Relaxed structures from a DFT study of InGaZnO4 (R3m) with Ta on 25% of the Zn sites (3.1×10²¹ cm⁻³); crystal with Ga and Zn in separate layers, periodic array of neutral dopants, at the undoped r2SCAN lattice

They can include metastable forms, forms that only their symmetry keeps from distorting, and reference structures, such as a clean host or a free molecule. Many lattices were held, and may come from another functional.

A doped cell (4 Ga, 4 In, 16 O, 1 Ta and 3 Zn atoms, net moment 1 μB), relaxed in r2SCAN on the undoped crystal's lattice:
28
Lattice="-3.3106 5.7342 0 6.6213 0 0 0 -3.8228 -8.5883" pbc="T T T"
Ta 3.209 -3.764 -8.494
O 3.371 -1.876 -8.206
O -1.655 0.885 -8.206
O 0.046 -1.938 -8.057
O 1.573 1.003 -8.051
O -0.041 1.935 -6.274
O 1.702 -0.955 -6.192
O 4.958 -0.951 -6.19
O 3.334 1.87 -6.192
Ga 0.018 -1.922 -6.082
Ga 1.67 0.947 -5.984
Ga 3.328 -1.878 -5.936
Ga -1.676 0.923 -5.936
O 3.294 3.833 -4.157
O 1.626 0.972 -4.086
O 4.96 0.956 -4.052
O -0.004 3.828 -4.052
In 1.609 -0.957 -3.044
In 4.97 -0.958 -2.999
In 3.289 1.952 -3.044
In -0.005 1.914 -2.938
O -1.681 2.882 -2.005
O -0.015 -0.015 -1.945
O 3.259 0.03 -1.907
O 1.661 2.887 -1.945
Zn -1.548 2.805 -0.079
Zn 1.643 2.893 -0.001
Zn 3.282 5.732 -0.001

A doped cell (Ga4In4TaZn3O16), relaxed in r2SCAN on the undoped crystal's lattice:
{"group": "R3m", "cell": {"a": 6.621, "c": 25.765}, "sites": [["Ga", "3a", 0, 0, 0.5696], ["Ga", "9b", 0.1693, 0.3387, 0.8969], ["In", "3a", 0, 0, 0.7799], ["In", "9b", 0.1699, 0.3398, 0.1174], ["O", "3a", 0, 0, 0.0724], ["O", "3a", 0, 0, 0.4949], ["O", "3a", 0, 0, 0.6464], ["O", "3a", 0, 0, 0.9119], ["O", "9b", 0.001, 0.5005, 0.4904], ["O", "9b", 0.0037, 0.5018, 0.0759], ["O", "9b", 0.0049, 0.5025, 0.6512], ["O", "9b", 0.0057, 0.5028, 0.908], ["Ta", "3a", 0, 0, 0.9967], ["Zn", "9b", 0.1701, 0.3402, 0.334]]}

A doped cell (4 Ga, 4 In, 16 O, 1 Ta and 3 Zn atoms, net moment 1.4 μB), relaxed in r2SCAN on the undoped crystal's lattice:
28
Lattice="-3.3106 5.7342 0 6.6213 0 0 0 -3.8228 -8.5883" pbc="T T T"
Zn 4.939 -0.94 -8.564
Ta 0.156 1.822 -8.485
O 1.791 0.878 -8.268
O 3.255 -1.971 -8.067
O -1.631 1.034 -8.067
O -0.035 -1.891 -8.043
O 0.05 1.882 -6.263
O 1.648 -0.917 -6.155
O 4.922 -0.93 -6.17
O 3.273 1.899 -6.155
Ga -0.022 -1.899 -6.073
Ga 3.285 -1.89 -5.995
Ga -1.687 0.967 -5.995
Ga 1.686 0.938 -5.908
O 4.985 0.97 -4.089
O -0.003 3.799 -4.089
O 3.326 3.814 -4.147
O 1.669 0.948 -4.036
In 5.003 -0.977 -3.066
In 1.655 -0.982 -3.014
In -0.001 1.912 -2.954
In 3.333 1.924 -3.014
O 0.016 -0.016 -1.998
O 1.677 2.861 -1.998
O 3.351 -0.023 -1.92
O -1.669 2.875 -1.926
Zn 0.06 0.08 -0.062
Zn 1.616 2.775 -0.062

A doped cell (4 Ga, 4 In, 16 O, 1 Ta and 3 Zn atoms, net moment 1.5 μB), relaxed in r2SCAN on the undoped crystal's lattice:
28
Lattice="-3.3106 5.7342 0 6.6213 0 0 0 -3.8228 -8.5883" pbc="T T T"
Ta 0.064 1.948 -8.493
O -0.033 -1.93 -8.053
O 3.267 -1.866 -8.126
O 1.672 0.895 -8.126
O -1.621 0.976 -8.049
O 0.02 1.923 -6.268
O 4.939 -0.954 -6.157
O 3.299 1.888 -6.157
Ga -0.013 -1.919 -6.075
O 1.653 -0.957 -6.148
Ga 3.299 -1.878 -5.973
Ga -1.674 0.945 -5.992
Ga 1.678 0.929 -5.973
O 1.652 0.963 -4.078
O 4.996 0.973 -4.096
O 0.004 3.816 -4.078
O 3.322 3.829 -4.147
In 5.001 -0.959 -3.053
In 3.326 1.943 -3.053
In 1.654 -0.957 -3.024
In 0.006 1.915 -2.958
O 0.012 -0.013 -1.964
O -1.661 2.884 -1.964
O 1.676 2.879 -1.998
O 3.353 0.024 -1.942
Zn 1.577 2.822 -0.068
Zn 0.016 0.006 -0.021
Zn -1.643 2.878 -0.021
